Calculated properties

At the r²SCAN+rVV10+SOC level, Sb substituting for Ge (Sb_Ge) in cubic Ti₃Ge (titanium germanide) (space group Pm3̄n) (1 of 8 replaced) shows a substitution energy E_sub of 0.12 eV. At the DFT-HSE06 level, monoclinic Ba₄SiGeTe₈ (space group Pm) shows a calculated band gap of 1.40 eV. According to SCAN+rVV10, Tc substituting for Os (Tc_Os) in monoclinic OsHCl₆ (space group C2/m) (1 of 4 replaced) has a net spin magnetic moment per cell of 1 Bohr magnetons and a max. atomic spin moment ms of 1.893 Bohr magnetons. At the MGGAC level, cubic iron monoaluminide (space group Pm3̄m) shows a density of states within about 0.4 eV of the Fermi energy of 1.194 states/eV per atom, a spin polarisation near the Fermi level of -66.36 % and a max. atomic spin moment ms of 2.037 Bohr magnetons. When FeAl (Pm-3m) is measured, the ordered moment is 0 μB (for Fe). At the DFT-r2SCAN level, Cd substituting for In (Cd_In) (site 1 of 2) in trigonal Y₉In₃O₂ (yttrium indium oxide) (space group P3̄m1) (1 of 6 replaced) shows a density of states within about 0.4 eV of the Fermi energy of 0.771 states/eV per atom. At the DFT-r2SCAN level, Hf substituting for Zr (site 1 of 3) in Zr3MoAl2N2 (space group P3m1) (1 in 12) shows a lattice parameter along the a axis of 3.195 Å, a c-axis length of 14.02 Å, an avg. dopant–NN distance (3 neighbors) of 2.193 Å and a relative variation of the volume per atom of -0.288 %. At the DFT-HSE06 level, a (100)-oriented surface of tetragonal Pb₃Sn₂SSe₄ (space group I4/mmm) (6.4 Å thick layer) (remark: doubtful: it includes the strain energy of another functional's geometry) shows a γ_surf of 0.50 J/m². According to SevenNet-0 (machine-learned potential), Te substituting for Sb in InGaAsSb (space group P2221) (1 in 8) has a substitution energy E_sub of -0.34 eV. At the DFT-HSE06 level, a (101)-oriented surface of tetragonal Ta₂Ru₃Al intermetallic (space group P4/mmm) (11.8 Å thick layer) shows a work function φ of 3.58 eV. According to DFT-r2SCAN, a (112̄0)-oriented surface of trigonal Co₄PdNi intermetallic (space group P3m1) (6.3 Å thick layer) has a work function φ of 4.49 eV. At the DD-RSH-CAM level, geikielite (magnesium metatitanate) (space group R3̄) shows a calculated largest spacing between adjacent energy levels near the Fermi level of 6.889 eV and a calculated ε(lowest unoccupied) − ε(highest occupied) of 6.889 eV. Experiment gives it a band gap of 3.7 eV (298 K). At the SCAN+rVV10 level, a neutral Hf vacancy (V_Hf) in cubic HfRh₃B (hafnium rhodium boride) (space group Pm3̄m) (supercell of 35 atoms) (remark: doubtful: the moment doesn't fit the electron count, so bands are partly filled on this k-mesh) shows a net spin magnetic moment per cell of 1.047 Bohr magnetons and a max. atomic spin moment ms of 0.065 Bohr magnetons. At the DFT-HSE06 level, orthorhombic BaCaPb₄ intermetallic (space group Pnma) shows a volume of 34.0 A^3/atom. According to DFT-HSE06, a (100)-oriented surface of orthorhombic Ni₃CuAl₂ intermetallic (space group Cmmm) (3.5 Å thick layer) (remark: doubtful: it includes the strain energy of another functional's geometry) has a γ_surf of 2.08 J/m². At the HSE12s level, the (100) surface of Ca2Ir2In (space group P4/mbm) (10.3 Å film) shows a density of states within about 0.2 eV of the Fermi energy of 0.374 states/eV per atom. According to DFT-r2SCAN, Zn substituting for Cu in ZrCuSi (space group Pnma) (1 in 8) has a density of states within about 0.4 eV of the Fermi energy of 0.393 states/eV per atom.